Simulation summary

1. Pt5Se6Te4 (P3m1), +2.25% [11-20] uniaxial strain: r2SCAN+D3(BJ) lattice constant a 3.878 Å, lattice constant c 25.15 Å, density 9.793 g/cm³, mean distance to the nearest neighbour 2.579 Å, shortest distance from Pt to its first shell of neighbours 2.540 Å, longest distance from Pt to its first shell of neighbours 2.655 Å
2. 2H-copper(I) aluminate, at p = 12 GPa: r²SCAN lattice constant a 2.775 Å, lattice constant c 11.20 Å, density 5.447 g/cm³, mean distance to the nearest neighbour 1.846 Å, shortest distance from Al to its first shell of neighbours 1.869 Å, longest distance from Al to its first shell of neighbours 1.869 Å [experiment: CuAlO2 (P63/mmc) at ambient pressure: a = 2.858, c = 11.293 Å (diffraction); CuAlO2 (rhombohedral, R-3m) at ambient pressure: density = 5.104 g/cm³ (X-ray)]
3. Y2CuLiC (yttrium copper lithium carbide) (P4/mmm): r²SCAN lattice constant a 4.980 Å, lattice constant c 3.857 Å, density 4.519 g/cm³, mean distance to the nearest neighbour 2.397 Å, mean distance from Li to its 22 nearest neighbours 3.596 Å
4. Ba3Sr4O7 (Immm), -1.2% uniaxial strain along [001]: r²SCAN lattice constant a 3.777 Å, lattice constant b 5.350 Å, lattice constant c 26.15 Å, density 5.495 g/cm³, mean distance to the nearest neighbour 2.604 Å, shortest distance from Sr to its first shell of neighbours 2.512 Å
5. Ta2NbW5 (Pmm2): r²SCAN lattice constant a 5.129 Å, lattice constant b 5.142 Å, lattice constant c 5.122 Å, density 16.89 g/cm³, mean distance to the nearest neighbour 2.628 Å
6. ZrRh5 intermetallic (P2/m): r²SCAN lattice constant a 3.878 Å, lattice constant b 3.879 Å, lattice constant c 6.195 Å, density 11.36 g/cm³, mean distance to the nearest neighbour 2.700 Å, mean distance from Zr to its 12 nearest neighbours 2.773 Å
7. SrMgZnN2 (I4mm): HSE lattice constant a 3.618 Å, lattice constant c 12.37 Å, density 4.211 g/cm³, mean distance to the nearest neighbour 2.000 Å, mean distance from Mg to its 5 nearest neighbours 2.500 Å
8. Li2Ga2Se3Te (C2), biaxially strained by -1% in the (010) plane: r²SCAN lattice constant a 12.36 Å, lattice constant b 6.002 Å, lattice constant c 6.002 Å, density 4.359 g/cm³, mean distance to the nearest neighbour 2.468 Å, shortest distance from Li to its first shell of neighbours 2.533 Å
9. MnZn3Te4 (manganese zinc telluride) (P-42m), biaxially strained by +0.8% in the (110) plane: HSE lattice constant a 6.215 Å, lattice constant c 6.256 Å, density 5.232 g/cm³, mean distance to the nearest neighbour 2.685 Å, shortest distance from Zn to its first shell of neighbours 2.675 Å, longest distance from Zn to its first shell of neighbours 2.685 Å
10. MgScCuZn intermetallic (F-43m): r²SCAN lattice constant a 6.437 Å, density 4.935 g/cm³, mean distance to the nearest neighbour 2.787 Å
11. Ag5In intermetallic (R32): r²SCAN lattice constant a 5.069 Å, lattice constant c 14.52 Å, density 10.09 g/cm³, mean distance to the nearest neighbour 2.924 Å
12. LaPtSbO6 (P312): r²SCAN lattice constant a 5.273 Å, lattice constant c 5.214 Å, density 7.296 g/cm³, mean distance to the nearest neighbour 2.050 Å, shortest distance from O to its first shell of neighbours 1.998 Å, longest distance from O to its first shell of neighbours 2.016 Å